Simulation summary

crystal  symmetry  case  measured  functional  remark  result
(0001)-oriented SnPd6Ca2 surface  P-3m1  film thickness 11.9 Å  -  HSE06  doubtful: it includes the strain energy of another functional's geometry  surface energy 0.81 J/m2
Ti2Zr3N5  I4/mmm  -  -  r2SCAN+D3(BJ)-ATM  -  volume 11.1 Å³/atom
cubic ZrBaO3  -  -  band gap 5.1 eV (powder, UV-vis diffuse reflectance)  revTPSS  -  calculated widest gap near the Fermi level 3.294 eV; calculated gap between filled and empty levels 3.294 eV
In2RuZr6  P-62m  -  -  r2SCAN+SOC  -  density of states within about 0.4 eV of the Fermi level 1.046 states/eV per atom
Ga4AgAu3Y2  P-4m2  neutral Y_i center, 30-atom supercell, elemental reference states  -  PET-OMat-S (machine-learned potential)  -  defect formation energy 1.08 eV
(010)-oriented Zn6HfSc5 surface  Cmmm  film thickness 7.0 Å  -  mBEEF  -  work function 3.98 eV
(10-11)-oriented Co3Hf2Sc2 surface  R-3m  film thickness 11.2 Å  -  r2SCAN+rVV10  -  calculated band gap 0.00 eV
Zn8IrMg3  P3m1  neutral Zn_Mg center (next to 3 Ir, 1 Mg and 12 Zn), supercell size: 36 atoms  -  optPBE-vdW  -  density of states within about 0.4 eV of the Fermi level 0.264 states/eV per atom
(101)-oriented V2La3N6 surface  I4/mmm  film thickness 11.4 Å  -  r2SCAN+SOC  doubtful: it includes the strain energy of another functional's geometry  surface energy 1.29 J/m2
(001)-oriented Fe3N2 surface  Pnma  film thickness 22.0 Å  -  HSE06  doubtful: it includes the strain energy of another functional's geometry  surface energy 1.65 J/m2
AlPt5Si  P4/mmm  neutral V_Pt center (12-fold site), 28-atom supercell, elemental reference states  -  HSE06  doubtful: it includes the strain energy of another functional's geometry  defect formation energy 1.45 eV
Ti2Mn2Ir2ZnAl  P-4m2  -  -  PBEsol  -  density of states within about 0.4 eV of the Fermi level 0.815 states/eV per atom; spin polarisation near the Fermi level -79.40 %; largest spin moment on one atom 1.654 μB